First-principles data

[PET-OMAD-S (machine-learned potential)] TaVS5 (space group I4mm) (remark: without LO-TO splitting): highest phonon wavenumber at q = 0 (without LO–TO splitting) = 512 1/cm
[PBE+D3(BJ)] orthorhombic LiCH₃O₃ (space group No. 33): cell parameter a = 9.918 Å, c = 4.825 Å, calculated density = 1.518 g/cm3, mean nearest-neighbor separation = 1.207 Å, minimum distance from H to its nearest neighbors = 0.991 Å, longest H bond length in the first coordination shell = 1.109 Å; vs experiment: a = 9.986, b = 6.488, c = 4.852 Å (single crystal, 290 K, single-crystal X-ray diffraction, on the paper's own axes)
[r²SCAN] trigonal Ge₂As₂Te₅ (space group No. 164), (0001) biaxial strain, ε = -2% (remark: doubtful: the gap is so narrow that the bands may be crossed or inverted): calculated E_g (direct) = 0.329 eV
[r²SCAN] Sc3InGa2N6 (space group C2/m), C2/m order with 40% unlike pairs: volume per atom = 11 Å³/atom
[WC] tetragonal SnTiCa₂O₆ (space group No. 99): CBM effective mass = 0.68 m_0
[GGA-PBEsol] ordered ZrS₀.₅Se₁.₅, isolated sheet: VBM depth below vacuum = 6.4 eV
[r²SCAN] Sr2Pd4As2SbP (space group P4mm), +1.6% biaxial strain in the (100) plane: near-Fermi-level density of states (DOS, window half-width ≈ 0.2 eV) = 0.421 states/eV per atom, E_strained − E_unstrained = 4.843 meV/atom, average in-plane stress (tensile positive) = 2.436 GPa
[LDA] monoclinic ordered Ge₁.₅Si₁.₅N₄ (space group No. 6), uniaxial [010] strain of -2.25%, laterally clamped: calculated band-gap energy = 3.6 eV
[TPSS] rhombohedral GaInPSb (space group No. 160), uniaxial strain ∥ [0001]: -2.4%: near-Fermi-level density of states (DOS, window half-width ≈ 0.2 eV) = 0.132 states/eV per atom
[LDA] GeSe, isolated sheet, in-plane ε_xx = ε_yy = +2%: lowest q = 0 optical phonon frequency ν_opt (minus sign if imaginary) = 70.98 1/cm
[r²SCAN] monoclinic ordered Ge₀.₅Si₀.₅O₂ (space group No. 3), uniaxial strain ∥ [001]: -0.5%: E_strained − E_unstrained = 0.066 meV/atom, applied uniaxial stress (σ > 0 for tension) = -0.311 GPa
[GGA-PBEsol] tetragonal WHf₂SiO₈ (space group No. 119) (remark: without LO-TO splitting): highest phonon wavenumber at q = 0 (without LO–TO splitting) = 931 1/cm
[GGA-PBEsol] tetragonal Al₂NiMn (space group No. 123): cell parameter a = 4.053 Å, c = 2.886 Å, calculated density = 5.870 g/cm3, mean nearest-neighbor separation = 2.488 Å
[GGA-PBEsol] ordered In₀.₅Ga₀.₅Se, isolated sheet, in-plane ε_xx = ε_yy = +3%: VBM depth below vacuum = 5.8 eV
[PBEsol0] epsilon-FeSi: calculated band-gap energy = 2.2 eV; vs experiment: band gap 0.06 eV (electrical transport)
[rev-vdW-DF2] hexagonal ordered W₀.₅Mo₀.₅Te₂ (space group No. 187): elastic stiffness c33 = 46.24 GPa, elastic stiffness c44 = 21.18 GPa, isotropic Poisson ratio (VRH) = 0.181
[GGA-PBEsol] tetragonal HfSiO (space group No. 129) (remark: doubtful): near-Fermi-level density of states (DOS, window half-width ≈ 0.2 eV) = 0.164 states/eV per atom
[GGA-PBEsol] trigonal Ga₂InP₃ (space group No. 156): elastic stiffness c33 = 158.3 GPa, elastic stiffness c44 = 38.38 GPa, isotropic Poisson ratio (VRH) = 0.261, empirically estimated Vickers hardness = 6.586 GPa, polycrystalline longitudinal sound velocity = 5.533 km/s, polycrystalline shear wave velocity = 3.147 km/s
[MS2] monoclinic Al₆MoTi (space group No. 12) (remark: doubtful: it includes the strain energy of another functional's geometry): formation enthalpy = -0.4 eV atom⁻¹
[GGA-PBE] tetragonal Ga₃As₂P (space group No. 119): volume per atom = 23 Å³/atom
[LDA] monoclinic AlGaAsP (space group No. 8): orientationally averaged effective hole mass (harmonic average) = 0.211 m_0
[GGA-PBE] triclinic V₄HCl (space group No. 2): cell parameter a = 2.771 Å, lattice constant b = 5.035 Å, c = 5.268 Å, calculated density = 5.514 g/cm3, mean nearest-neighbor separation = 2.155 Å
[r²SCAN] Pb6SnSe7 (space group I4/mmm): orientationally averaged effective hole mass (harmonic average) = 0.163 m_0
[LAK] TaNbNi2Al4 (space group Cm): near-Fermi-level density of states (DOS, window half-width ≈ 0.2 eV) = 0.706 states/eV per atom
[PET-OMat-S (machine-learned potential)] 6H-SiC: elastic stiffness c44 = 159.0 GPa; vs experiment: C44 168 GPa (6H, 300 K, ultrasonic resonance)
[GGA-PBEsol] B2 MnNi, at the lattice parameters of NiAl: compression modulus = 183 GPa
[SCAN] cubic MoCaPb₂O₆ (space group No. 225): CBM effective mass = 0.75 m_0
[r²SCAN] InGa2AlO6 (space group R3) (remark: doubtful): orientationally averaged effective hole mass (harmonic average) = 1.692 m_0
[rigid-ion Morse (force field)] monoclinic Mg₂GeSiO₆ (space group No. 9), (010) biaxial strain, ε = +1.2%: volume per atom = 12 Å³/atom
[r²SCAN] orthorhombic Nb₂Ti₃C₂N₃ (space group No. 44), (001) biaxial strain, ε = -2.25%: near-Fermi-level density of states (DOS, window half-width ≈ 0.2 eV) = 0.391 states/eV per atom, E_strained − E_unstrained = 19.92 meV/atom, average in-plane stress (tensile positive) = -13.90 GPa
[rVV10] monoclinic ordered Si₀.₅Ge₂.₅N₄ (space group No. 6): calculated E_g (direct) = 2.247 eV
[AM05] monoclinic W₃V₂C₂N₃ (space group No. 6): calculated band-gap energy = 0.0 eV